Simulation summary

| crystal | space group | case | method | remark | result | measured |
|---|---|---|---|---|---|---|
| ordered In₀.₇₅Ga₀.₂₅As | P3m1, No. 156 | - | DFT-PBEsol | - | isotropic shear modulus μ (Hill approximation) 27.57 GPa; Young's modulus (Voigt–Reuss–Hill average) 71.33 GPa; elastic stiffness coefficient c11 95.73 GPa; elastic stiffness coefficient c12 42.41 GPa; elastic stiffness coefficient c13 31.06 GPa; elastic stiffness coefficient c33 118.2 GPa | - |
| Pd | Fm-3m | - | MACE-MPA-0 (machine-learned potential) | - | isotropic shear modulus μ (Hill approximation) 46.29 GPa; Young's modulus (Voigt–Reuss–Hill average) 125.1 GPa; elastic stiffness coefficient c11 170.7 GPa; elastic stiffness coefficient c12 125.5 GPa; elastic stiffness coefficient c44 74.48 GPa | shear modulus = 44.1 GPa (polycrystal, 293 K), Young's modulus = 117 GPa (fcc), C11 = 227 GPa (cubic, single crystal, 298 K, adiabatic), C12 = 176.1 GPa (0 K, adiabatic), C44 = 71.73 GPa (fcc, single crystal, 300 K, adiabatic) |
| magnesium silicon nitride | P3m1, No. 156 | - | SevenNet-l3i5 (machine-learned potential) | - | isotropic shear modulus μ (Hill approximation) 66.87 GPa; Young's modulus (Voigt–Reuss–Hill average) 176.1 GPa; elastic stiffness coefficient c11 292.1 GPa; elastic stiffness coefficient c12 145.1 GPa; elastic stiffness coefficient c13 76.84 GPa; elastic stiffness coefficient c33 271.2 GPa | MgSiN2 (Pna21): shear modulus = 113 GPa (powder), Young's modulus = 281 GPa (ceramic) |
| ordered Sc₀.₅In₀.₅N | P3m1, No. 156 | - | DFT-PBEsol | - | isotropic shear modulus μ (Hill approximation) 47.02 GPa; Young's modulus (Voigt–Reuss–Hill average) 126.8 GPa; elastic stiffness coefficient c11 224.9 GPa; elastic stiffness coefficient c12 124.3 GPa; elastic stiffness coefficient c13 106.7 GPa | - |
| zinc-blende magnesium oxide | - | - | DFT-r2SCAN | - | isotropic shear modulus μ (Hill approximation) 50.20 GPa; Young's modulus (Voigt–Reuss–Hill average) 132.8 GPa; elastic stiffness coefficient c11 154.4 GPa; elastic stiffness coefficient c12 110.5 GPa; elastic stiffness coefficient c44 86.43 GPa | MgO (cubic, Fm-3m): Young's modulus = 320 GPa; MgO (periclase, Fm-3m): shear modulus = 132 GPa (298 K, polycrystalline average) |
| ordered Zr₀.₂₅Hf₀.₇₅Si₂ | Amm2, No. 38 | - | SevenNet-l3i5 (machine-learned potential) | - | isotropic shear modulus μ (Hill approximation) 70.56 GPa; Young's modulus (Voigt–Reuss–Hill average) 179.1 GPa; Poisson's ratio (Hill) 0.269; longitudinal wave speed c_L in a polycrystal 5.598 km/s; v_t (polycrystal) 3.146 km/s; Debye temperature from elastic wave velocities 409.1 K | - |
| Na₂TiCrO₆ | P4/mmm, No. 123 | - | PET-MAD-S 1.6 (machine-learned potential) | - | isotropic shear modulus μ (Hill approximation) 101.1 GPa; Young's modulus (Voigt–Reuss–Hill average) 254.9 GPa; elastic stiffness coefficient c11 367.4 GPa; elastic stiffness coefficient c12 100.7 GPa; elastic stiffness coefficient c13 79.40 GPa; elastic stiffness coefficient c33 346.1 GPa | - |
| RuNiSi₄ | R3̄m, No. 166 | - | PET-OMat-S (machine-learned potential) | - | isotropic shear modulus μ (Hill approximation) 31.85 GPa; Young's modulus (Voigt–Reuss–Hill average) 89.25 GPa; elastic stiffness coefficient c11 185.1 GPa; elastic stiffness coefficient c12 132.2 GPa; elastic stiffness coefficient c13 124.2 GPa; elastic stiffness coefficient c33 225.9 GPa | - |
| ordered WGe₀.₅Si₁.₅ | Cm, No. 8 | - | MACE-MPA-0 (machine-learned potential) | - | isotropic shear modulus μ (Hill approximation) 179.3 GPa; Young's modulus (Voigt–Reuss–Hill average) 441.2 GPa | - |
| ordered AlP₀.₈As₀.₂ | R3m, No. 160 | - | GFN1-xTB (tight binding) | - | isotropic shear modulus μ (Hill approximation) 35.98 GPa; Young's modulus (Voigt–Reuss–Hill average) 91.99 GPa; elastic stiffness coefficient c11 125.1 GPa; elastic stiffness coefficient c12 45.26 GPa; elastic stiffness coefficient c13 36.97 GPa; elastic stiffness coefficient c33 133.6 GPa | - |
| Hf₃InN₄ | Pm3̄m, No. 221 | - | MACE-MPA-0 (machine-learned potential) | - | isotropic shear modulus μ (Hill approximation) 104.3 GPa; Young's modulus (Voigt–Reuss–Hill average) 276.5 GPa; elastic stiffness coefficient c11 444.2 GPa; elastic stiffness coefficient c12 174.3 GPa; elastic stiffness coefficient c44 87.69 GPa; Poisson's ratio (Hill) 0.326 | - |
| CGeSi₄ | P3m1, No. 156 | - | GFN1-xTB (tight binding) | - | isotropic shear modulus μ (Hill approximation) 33.35 GPa; Young's modulus (Voigt–Reuss–Hill average) 89.23 GPa; elastic stiffness coefficient c11 124.2 GPa; elastic stiffness coefficient c12 77.32 GPa; elastic stiffness coefficient c13 55.60 GPa; elastic stiffness coefficient c33 208.8 GPa | - |
| SrCaVO₄ | I4mm, No. 107 | - | CHGNet 0.3.0 (machine-learned potential) | - | isotropic shear modulus μ (Hill approximation) 36.91 GPa; Young's modulus (Voigt–Reuss–Hill average) 99.35 GPa; elastic stiffness coefficient c11 140.9 GPa; elastic stiffness coefficient c12 67.59 GPa; elastic stiffness coefficient c13 101.8 GPa; elastic stiffness coefficient c33 172.0 GPa | - |
| FeInGaO4 | R3m | - | SevenNet-l3i5 (machine-learned potential) | not the ground state | isotropic shear modulus μ (Hill approximation) 38.27 GPa; Young's modulus (Voigt–Reuss–Hill average) 104.7 GPa; elastic stiffness coefficient c11 179.2 GPa; elastic stiffness coefficient c12 106.7 GPa; elastic stiffness coefficient c13 102.0 GPa; elastic stiffness coefficient c33 217.8 GPa | - |
| Na₂SnWO₆ | R3̄, No. 148 | - | PET-OMat-S (machine-learned potential) | - | isotropic shear modulus μ (Hill approximation) 63.59 GPa; Young's modulus (Voigt–Reuss–Hill average) 165.2 GPa; Poisson's ratio (Hill) 0.299; longitudinal wave speed c_L in a polycrystal 6.049 km/s; v_t (polycrystal) 3.241 km/s; Debye temperature from elastic wave velocities 468.2 K | - |
| GeSi₅ | P3m1, No. 156 | - | DFT-PBEsol | - | isotropic shear modulus μ (Hill approximation) 60.41 GPa; Young's modulus (Voigt–Reuss–Hill average) 148.0 GPa; elastic stiffness coefficient c11 178.1 GPa; elastic stiffness coefficient c12 50.36 GPa; elastic stiffness coefficient c13 40.95 GPa | - |
| Zr₂SiN₄ | Pm, No. 6 | - | SevenNet-l3i5+D3(BJ) (machine-learned potential) | doubtful: it relaxed to a cell whose proportions differ from the given one's by over 8% | isotropic shear modulus μ (Hill approximation) 22.15 GPa; Young's modulus (Voigt–Reuss–Hill average) 61.13 GPa | - |
| Zn7S3Se2Te2 | Imm2 | - | Stillinger-Weber (force field) | - | isotropic shear modulus μ (Hill approximation) 34.06 GPa; Young's modulus (Voigt–Reuss–Hill average) 90.00 GPa | - |
| Y2InGaO6 | P-6m2 | - | SevenNet-0 (machine-learned potential) | - | isotropic shear modulus μ (Hill approximation) 56.23 GPa; Young's modulus (Voigt–Reuss–Hill average) 149.9 GPa; elastic stiffness coefficient c11 217.8 GPa; elastic stiffness coefficient c12 119.9 GPa; elastic stiffness coefficient c13 118.8 GPa; elastic stiffness coefficient c33 201.0 GPa | - |
| GeTiO3 | Pm-3m | - | DFT-PBEsol | - | isotropic shear modulus μ (Hill approximation) 88.36 GPa; Young's modulus (Voigt–Reuss–Hill average) 230.8 GPa; elastic stiffness coefficient c11 347.7 GPa; elastic stiffness coefficient c12 123.3 GPa; elastic stiffness coefficient c44 75.27 GPa | - |
| Ru₄CSi₃ | R3, No. 146 | - | MACE-MPA-0 (machine-learned potential) | - | isotropic shear modulus μ (Hill approximation) 74.29 GPa; Young's modulus (Voigt–Reuss–Hill average) 192.7 GPa; elastic stiffness coefficient c11 286.8 GPa; elastic stiffness coefficient c12 116.2 GPa; elastic stiffness coefficient c13 72.06 GPa; elastic stiffness coefficient c33 329.6 GPa | - |
| CuAu-ordered Ga2AsSb | P-4m2 | on the lattice of Al2AsSb | DFT-PBEsol | doubtful | isotropic shear modulus μ (Hill approximation) 31.80 GPa; Young's modulus (Voigt–Reuss–Hill average) 79.86 GPa; elastic stiffness coefficient c11 97.29 GPa; elastic stiffness coefficient c12 27.95 GPa; elastic stiffness coefficient c13 37.73 GPa; elastic stiffness coefficient c33 89.03 GPa | - |
| CsLaSi₄ | Pmmm, No. 47 | - | PET-OMat-S (machine-learned potential) | - | isotropic shear modulus μ (Hill approximation) 20.55 GPa; Young's modulus (Voigt–Reuss–Hill average) 51.43 GPa | - |
| LiMg₅O₃F₅ | R3m, No. 160 | - | SevenNet-0 (machine-learned potential) | - | isotropic shear modulus μ (Hill approximation) 40.21 GPa; Young's modulus (Voigt–Reuss–Hill average) 103.0 GPa; elastic stiffness coefficient c11 147.6 GPa; elastic stiffness coefficient c12 55.63 GPa; elastic stiffness coefficient c13 40.75 GPa; elastic stiffness coefficient c33 137.6 GPa | - |